Computed values

compound  space group  system  functional  result  experiment
4H-SiC  -  -  r2SCAN  hydrostatic piezoelectric coefficient 0.1 pC/N; least principal strain coefficient in a field along the polar axis -0.1 pC/N; largest piezoelectric shear coefficient 0.2 pC/N; largest coupling of a shear thickness vibration 0.0 %  -
HfTiN2  I41/amd  -  the RPA on the rivals' mixture (on r2SCAN's orbitals)  energy above the rivals' mixture by the RPA 16 meV per atom  -
CaTe  P63/mmc  -  r2SCAN  shear modulus 8 GPa; Young's modulus 23 GPa  -
Mg2CdTe3  P42/mmc  -  Meep, on r2SCAN with the gap of HSE06  wire-grid extinction ratio at 248 nm 38.4 dB; wire-grid transmittance at 248 nm 43 %  -
PbTiO3  Pbam  -  r2SCANh  magnetic moment 0.00 μB/atom  -
K2TaSbO6  P23  -  r2SCAN  volume 15.1 Å³/atom  -
KNbO2  P63/mmc  -  HSE06  calculated band gap 1.88 eV  -
La2(SeO3)3  Cc  -  r2SCAN  volume 15.5 Å³/atom  La2(SeO3)3 (Pnma): volume = 15.13 Å³/atom (300 K, diffraction)
Ca3Mn2P4  C2/m  -  r2SCAN  density 3.17 g/cm³; energy above competing phases 27 meV/atom; cohesive energy 4.01 eV/atom  -
HfMoTe2S2  P3m1  -  r2SCAN  formation energy -1.05 eV/atom  -
Y2HfGeTe6  C2/m  -  HSE06  calculated least direct gap 1.87 eV; calculated band gap with spin-orbit coupling 0.91 eV  -
MnNbTe  F-43m  (110) surface plane, no spin  r2SCAN+rVV10  work function 3.86 eV  -
BaC  C2/m  -  r2SCAN  formation energy -0.08 eV/atom  -
RbGaS2  C2/c  -  r2SCAN  volume 26.5 Å³/atom  volume = 26.01 Å³/atom (293 K, diffraction)
HfTi2O6  P42/mnm  -  HSE06  calculated least direct gap 3.85 eV; calculated band gap with spin-orbit coupling 3.73 eV  -
AcAs  Fm-3m  -  HSE06  calculated band gap 0.42 eV  -